Simulation summary

hcp Cd (P6₃/mmc, #194) was studied in DFT (PBE), where its ρλ product along [001] equals 12.35 10⁻¹⁶ Ω m². Pb2RuTiO6 (I4/m) was studied in DFT (PBEsol), where its net magnetization equals 0.20 μB/atom. Within DFT (PBE), Cu2GaAlTe4 (I-4) is found to have a calculated VBM–CBM gap of 0.52 eV. When Cu2GaAlTe4 (alloy, I-42d) is measured, the band gap is 1.45 eV (nanostructure). monoclinic ZnCd₂WN₄ (Pc, #7) ((001) biaxial strain, ε = +0.75%) was studied in SevenNet-0 (machine-learned potential), where its elastic strain energy equals 0.647 meV/atom and its ⟨σ_∥⟩ (tension positive) equals 0.921 GPa. trigonal Ge₃Si (P3m1, #156) (shear strain of +3.6% between the [11̄00] and [0001] directions) was studied in DFT (PBE) (remark: without LO-TO splitting), where its ω_max(Γ) equals 381 cm-1. Within DFT-LDA, Nb2O5 (I4/mmm) is found to have a formation energy per atom of -2.82 eV per atom. Experiment gives Nb2O5 (phase not stated) a formation enthalpy of -1905.8 kJ/mol, or -2.8218 eV/atom. Within DFT (PBEsol), hexagonal LuFe₆Ge₃Si₃ (P6̄m2, #187) (uniaxially strained by +0.8% along [0001]) is found to have a net magnetization of 0.54 μB/atom. Within DFT (PBE), trigonal InGaAs₂ (P3m1, #156) (remark: without LO-TO splitting) is found to have an ω_max(Γ) of 233 cm-1. monoclinic LaBrCl₂ (Pm, #6) was studied in r2SCAN meta-GGA, where its V/N equals 28.3 Å³/atom. CdCl2 (R-3m) was studied in r²SCAN+rVV10, where its formation energy per atom equals -1.40 eV per atom. When it is measured, the formation enthalpy is -391.5 kJ/mol, or -1.353 eV/atom (298 K). Within DFT (PBE), a two-dimensional structure of Hf₂Zr₃S₁₀ (in-plane strain: -2.4%, biaxial) is found to have an average nearest-neighbour interatomic distance of 2.544 Å, a vertical height h between the lowest and highest atoms of 3.000 Å, a shortest Zr–neighbor distance in the first coordination shell of 2.553 Å and a first-shell Zr bond distance (max.) of 2.557 Å. AsSI (Pnma) (-1% biaxial strain in the (001) plane) was studied in rev-vdW-DF2, where its V/N equals 26.7 Å³/atom. R-phase BiFeO₃ ((0001) biaxial strain, ε = +2.25%) was studied in r2SCAN meta-GGA, where its lattice parameter along the a axis equals 5.700 Å, its lattice parameter c equals 13.66 Å, its ρ equals 8.110 g/cm3, its average nearest-neighbour interatomic distance equals 2.023 Å, its shortest Bi–neighbor distance in the first coordination shell equals 2.267 Å and its first-shell Bi bond distance (max.) equals 2.566 Å. As measured, unstrained BiFeO3 (R3c) has a density of 8.38 g/cm³ (bulk). As measured, unstrained BiFeO3 (rhombohedral R3c) has a = 5.58, c = 13.874 Å (powder, XRD Rietveld). Within DFT (PBEsol), Cs2TiF6 (P-3m1) (-1.2% uniaxial strain along [1-100]) is found to have a calculated VBM–CBM gap of 5.02 eV. HfZrNb2N4 (Pmm2) was studied in DFT (PBEsol), where its V/N equals 11.0 Å³/atom. Within B3PW91, AlB3N4 (Pmm2) is found to have a calculated VBM–CBM gap of 4.39 eV. Within r2SCAN meta-GGA, ilmenite-type LiNbO3 (R-3) is found to have a calculated VBM–CBM gap of 4.54 eV. Measurements on LiNbO3 (R3c) find an optical gap of 3.78 eV. Within DFT (PBEsol), orthorhombic IrCuGe₂ (Pnnm, #58) is found to have a calculated VBM–CBM gap of 0.00 eV. TiSnSi2O8 (Immm) was studied in mBJ, where its CBM effective mass equals 2.36 m₀. Within DFT (PBE), monoclinic MgSnO₃ (Cm, #8) is found to have a mean first-shell distance ⟨R⟩ for the Sn site of 2.073 Å. CsCl-type AgZn (uniaxially strained by -0.5% along [111]) was studied in PBE+D3, where its density of states N(E) averaged over approximately E_F ± 0.2 eV equals 0.249 states/eV per atom and its mean Fermi velocity ⟨v_F⟩ equals 14.07 10⁵ m/s. 27R-SiC (R3m) (+3% biaxial strain in the (0001) plane, other dimensions held) was studied in Tersoff (force field), where its elastic strain energy equals 32.25 meV/atom and its ⟨σ_∥⟩ (tension positive) equals 16.46 GPa. beta-Si₃N₄ ((112̄0) biaxial strain, ε = +0.8%) was studied in DFT (PBEsol), where its elastic strain energy equals 1.923 meV/atom and its ⟨σ_∥⟩ (tension positive) equals 3.687 GPa. monoclinic GeHf₂N₄ (Pm, #6) was studied in HSE06@PBE, where its calculated VBM–CBM gap equals 2.47 eV. tetragonal RuCoSi₂ (P4/mmm, #123) was studied in DFT-LDA, where its density of states N(E) averaged over approximately E_F ± 0.2 eV equals 0.463 states/eV per atom. monoclinic Na₆TiCrO₇ (Pc, #7) was studied in PBE+U, where its formation energy per atom equals -2.22 eV per atom. HfZr (P-6m2) was studied in PET-OMat-S (machine-learned potential), where its bulk modulus equals 97 GPa. tetragonal Zr₁₀CrSb₅ (I422, #97) was studied in DFT (PBE), where its V/N equals 21.8 Å³/atom. Within DFT (PBEsol), hexagonal Mn₂SSe (P6̄m2, #187) (uniaxially strained by -1% along [11̄00]) is found to have a V/N of 15.7 Å³/atom. Within PBE+D3, tetragonal LaAlO₃ (I4/mcm, #140) is found to have a calculated min. direct gap of 3.526 eV. Experiment gives LaAlO3 (perovskite, R-3c) a band gap of 5.6 eV. orthorhombic CoPtPdMn (Pmmm, #47) (uniaxially strained by -0.8% along [010]) was studied in MACE-MPA-0 (machine-learned potential), where its elastic strain energy equals 0.427 meV/atom and its longitudinal stress in uniaxial tension (+) or compression (−) equals -1.190 GPa. Within DFT (PBEsol), TaW4Ru3 (Cmmm) (on the lattice of TaW4Mo3) is found to have a density of states N(E) averaged over approximately E_F ± 0.2 eV of 1.209 states/eV per atom.